* SrB2PbO6 in R-3: EV93 calculated bandgap 2.45 eV
* LaCsSe2 in R-3m, #166: r2SCAN meta-GGA (remark: without LO-TO splitting) maximum zone-center phonon frequency (no LO-TO splitting) 162 cm^-1
* Mg2Pt9Ni in P4/mmm, #123: DFT (PBEsol) elastic stiffness c33 318.3 GPa, elastic stiffness c44 120.4 GPa, Poisson's ratio (Voigt–Reuss–Hill average) 0.322, polycrystalline longitudinal sound velocity 4.490 km s⁻¹, isotropic aggregate VS 2.300 km s⁻¹, Debye temperature from elastic constants 313.8 K
* Cd3Zn2Te4Se in Cm, #8, pressure: 3 GPa: r2SCAN meta-GGA calculated bandgap 1.32 eV
* In5GaP3Sb3 in P3m1, #156: SG4 formation energy from the elements -0.05 eV/atom
* Ba6Ni5O15 in R32, #155: BEEF-vdW (remark: doubtful: the gap is so narrow that the bands may be crossed or inverted) calculated bandgap 0.13 eV
* LaInWO6 in P312: GW (G0W0@r2SCAN) calculated minimum direct band gap 4.423 eV
* TiCo4Pt in F-43m, #216: r2SCAN meta-GGA (remark: doubtful) compression modulus 208 GPa
* anatase TiO2 in I41/amd, -2% biaxial strain in the (001) plane: DFT (PBEsol) cell length a 3.698 angstrom, unit cell dimension c 9.882 angstrom, density 3.926 g/cc, mean nearest-neighbour distance 1.906 angstrom, d_min(Ti–first shell) 1.906 angstrom, distance from titanium to the furthest atom in its first coordination sphere 2.009 angstrom; vs experimental value: unstrained TiO2 (anatase, I41/amd): a = 3.784, c = 9.515 Å, density 3.9 g/cm³ (theoretical density)
* HfO2 in Pca21, -1.5% uniaxial strain along [001]: DFT (PBEsol) mean atomic volume 10.9 Å^3/atom; vs experimental value: unstrained HfO2 (P21/c): volume 11.53 Å³/atom (diffraction)
* C4H8N2O2Se in P-1, #2, -1% equibiaxial strain in (010): HSE06+D3 (remark: doubtful: the cell may not be fully relaxed) direction-averaged hole mass mh (harmonic mean) 3.573 m0
* LaCdIn in P63mc: HSE06 hybrid DFT calculated bandgap 0.00 eV
* CaLiP in P6_3/mmc, #194: r2SCAN meta-GGA direction-averaged hole mass mh (harmonic mean) 0.301 m0
* Cs3SO4H in P-43m, #215, +2% axial strain along [111] at fixed cross-section: DD-PBE0 calculated bandgap 5.60 eV
* Ti2Ta2Ru2Co3Ni3 in P1: MACE-MPA-0 (machine-learned potential) formation energy from the elements -0.27 eV/atom
* AuIn in P21/m: r2SCAN meta-GGA average DOS within approximately ±0.2 eV of the Fermi level 0.269 states/eV per atom, ⟨vF⟩ 11.78 10⁵ m/s